Calculated properties

* ZrSi5C4Ge2 [R3, rhombohedral]: MACE-MPA-0 (machine-learned potential) single-crystal elastic constant C44 47.12 GPa, ν_VRH 0.309, polycrystalline longitudinal elastic wave velocity v_l 6.656 km s⁻¹, v_t (polycrystal) 3.501 km s⁻¹, Θ_D (elastic) 483.1 K
* ordered In0.25Ga0.75Te [P3m1, trigonal]: PET-OMat-S+D3(BJ) (machine-learned potential) single-crystal elastic constant C44 12.13 GPa, ν_VRH 0.248
* Fe3Co2Mn intermetallic [P-3m1, trigonal]: MACE-MPA-0 (machine-learned potential) single-crystal elastic constant C44 74.16 GPa
* ordered Cd0.5Zn0.5O [P3m1, trigonal]: BLYP single-crystal elastic constant C44 24.62 GPa, ν_VRH 0.361, polycrystalline longitudinal elastic wave velocity v_l 4.820 km s⁻¹, v_t (polycrystal) 2.247 km s⁻¹, Θ_D (elastic) 305.2 K
* Nb3Ti2Si3 [P63/mcm]: PET-OMAD-S (machine-learned potential) single-crystal elastic constant C44 38.33 GPa, ν_VRH 0.338, polycrystalline longitudinal elastic wave velocity v_l 6.128 km s⁻¹, v_t (polycrystal) 3.035 km s⁻¹, Θ_D (elastic) 408.0 K
* ordered AlAs0.5P0.5 [R3m, rhombohedral]: PET-OMat-S (machine-learned potential) single-crystal elastic constant C44 37.82 GPa
* Ga7N2As5 [R3m, rhombohedral]: SevenNet-l3i5 (machine-learned potential) single-crystal elastic constant C44 23.53 GPa, ν_VRH 0.341, Vickers hardness (empirical model) 3.559 GPa, polycrystalline longitudinal elastic wave velocity v_l 4.302 km s⁻¹, v_t (polycrystal) 2.114 km s⁻¹, Θ_D (elastic) 260.2 K
* K2PdF4 (potassium palladium fluoride) [P4/mmm, tetragonal]: PET-MAD-S 1.6 (machine-learned potential) single-crystal elastic constant C44 11.84 GPa, ν_VRH 0.274, polycrystalline longitudinal elastic wave velocity v_l 3.559 km s⁻¹, v_t (polycrystal) 1.986 km s⁻¹, Θ_D (elastic) 250.8 K
* Ti3HfCN3 [R3m, rhombohedral]: PET-MAD-S 1.6 (machine-learned potential) single-crystal elastic constant C44 184.1 GPa
* BaNb2Ta2O11 (barium niobium tantalum oxide) [R-3m, rhombohedral]: PET-OMat-S+D3(BJ) (machine-learned potential) single-crystal elastic constant C44 39.18 GPa, ν_VRH 0.312, polycrystalline longitudinal elastic wave velocity v_l 5.062 km s⁻¹, v_t (polycrystal) 2.646 km s⁻¹, Θ_D (elastic) 342.2 K
* ScVPSb [P6_3mc, hexagonal]: PET-MAD-S 1.6 (machine-learned potential) single-crystal elastic constant C44 98.14 GPa
* BaFe2ZrO6 (barium iron zirconium oxide) [P4/mmm, tetragonal]: PET-OMat-S (machine-learned potential) single-crystal elastic constant C44 33.53 GPa, ν_VRH 0.331, polycrystalline longitudinal elastic wave velocity v_l 6.080 km s⁻¹, v_t (polycrystal) 3.056 km s⁻¹, Θ_D (elastic) 444.7 K
* InS [Fm-3m]: PBE+D3 single-crystal elastic constant C44 16.41 GPa, ν_VRH 0.383, polycrystalline longitudinal elastic wave velocity v_l 3.851 km s⁻¹, v_t (polycrystal) 1.675 km s⁻¹, Θ_D (elastic) 200.1 K
* ordered Si0.5Ge0.5 [P-3m1, trigonal]: PBEsol single-crystal elastic constant C44 43.33 GPa
* Co3PdSi4 [R3]: GFN1-xTB (tight binding) single-crystal elastic constant C44 60.16 GPa, ν_VRH 0.348, polycrystalline longitudinal elastic wave velocity v_l 5.958 km s⁻¹, v_t (polycrystal) 2.879 km s⁻¹, Θ_D (elastic) 417.6 K
* MgAg3 intermetallic [Pm-3m, cubic], in the unit cell of MgPd3: PBEsol single-crystal elastic constant C44 86.00 GPa, ν_VRH 0.367, polycrystalline longitudinal elastic wave velocity v_l 5.083 km s⁻¹, v_t (polycrystal) 2.326 km s⁻¹, Θ_D (elastic) 317.2 K
* Ti4WC2N3 [R3m, rhombohedral]: PET-MAD-S 1.6 (machine-learned potential) single-crystal elastic constant C44 172.1 GPa, ν_VRH 0.265, polycrystalline longitudinal elastic wave velocity v_l 7.811 km s⁻¹, v_t (polycrystal) 4.415 km s⁻¹, Θ_D (elastic) 681.2 K
* TiWCo3Al3 intermetallic [R-3m, rhombohedral]: MACE-MPA-0 (machine-learned potential) single-crystal elastic constant C44 55.42 GPa, ν_VRH 0.314, polycrystalline longitudinal elastic wave velocity v_l 5.698 km s⁻¹, v_t (polycrystal) 2.968 km s⁻¹, Θ_D (elastic) 418.7 K
* Sn3N4 [I-43d]: revPBE+D3(BJ) single-crystal elastic constant C44 31.72 GPa
* GaIn2AsSb2 [P3m1, trigonal]: MACE-MPA-0 (machine-learned potential) single-crystal elastic constant C44 18.04 GPa
* Al3P2Sb [P3m1, trigonal]: PET-OMAD-S (machine-learned potential) single-crystal elastic constant C44 32.34 GPa, ν_VRH 0.290, Vickers hardness (empirical model) 5.116 GPa, polycrystalline longitudinal elastic wave velocity v_l 6.000 km s⁻¹, v_t (polycrystal) 3.263 km s⁻¹, Θ_D (elastic) 381.0 K
* Mg2PI [P3m1]: PET-OMAD-S (machine-learned potential) single-crystal elastic constant C44 5.52 GPa, ν_VRH 0.322, polycrystalline longitudinal elastic wave velocity v_l 3.672 km s⁻¹, v_t (polycrystal) 1.880 km s⁻¹, Θ_D (elastic) 202.9 K
* B1 TaC: AM05 single-crystal elastic constant C44 181.5 GPa, ν_VRH 0.230, polycrystalline longitudinal elastic wave velocity v_l 6.683 km s⁻¹, v_t (polycrystal) 3.956 km s⁻¹, Θ_D (elastic) 588.4 K [expt.: C44 153 GPa (B1, single crystal, ultrasonics), Poisson's ratio 0.24 (experiment of Brown et al. 1966), Debye temperature 590 K (rock salt, powder, calorimetric, specific heat)]
* Li2TaSbO6 [R3, rhombohedral]: PET-OMat-S+D3(BJ) (machine-learned potential) single-crystal elastic constant C44 133.3 GPa, ν_VRH 0.202, polycrystalline longitudinal elastic wave velocity v_l 6.676 km s⁻¹, v_t (polycrystal) 4.080 km s⁻¹, Θ_D (elastic) 613.1 K
* SnSi5 (tin silicide) [P3m1, trigonal]: PET-OMat-S (machine-learned potential) single-crystal elastic constant C44 41.91 GPa
* Nb2S5 (niobium sulfide) [I4/mmm, tetragonal]: SevenNet-l3i5 (machine-learned potential) single-crystal elastic constant C44 7.93 GPa, ν_VRH 0.422
* CdCl2-type NiCl2 [R-3m]: LDA single-crystal elastic constant C44 7.27 GPa, largest on-site spin moment 1.366 μ_B, ν_VRH 0.300 [expt.: ordered moment 2.11 μB (CdCl2 type, for Ni)]
* Ga2Al3NAs4 [I-4m2, tetragonal]: GFN1-xTB (tight binding) single-crystal elastic constant C44 32.10 GPa
* RuCo2Ni2Si10 (ruthenium cobalt nickel silicide) [I4mm, tetragonal]: SevenNet-0 (machine-learned potential) single-crystal elastic constant C44 25.73 GPa, ν_VRH 0.447, polycrystalline longitudinal elastic wave velocity v_l 5.871 km s⁻¹, v_t (polycrystal) 1.826 km s⁻¹, Θ_D (elastic) 259.9 K
* In2CS [P3m1, trigonal]: PET-OMAD-S (machine-learned potential) single-crystal elastic constant C44 20.86 GPa, ν_VRH 0.299, polycrystalline longitudinal elastic wave velocity v_l 4.519 km s⁻¹, v_t (polycrystal) 2.420 km s⁻¹, Θ_D (elastic) 293.4 K
* ordered InTe0.25Se0.25S0.5 [P3m1, trigonal]: PBE+D3(BJ) single-crystal elastic constant C44 11.33 GPa, ν_VRH 0.269
* ordered Cd0.5Hg0.5Te [P3m1, trigonal]: Stillinger-Weber (force field) single-crystal elastic constant C44 15.42 GPa, ν_VRH 0.323, polycrystalline longitudinal elastic wave velocity v_l 3.059 km s⁻¹, v_t (polycrystal) 1.566 km s⁻¹, Θ_D (elastic) 161.5 K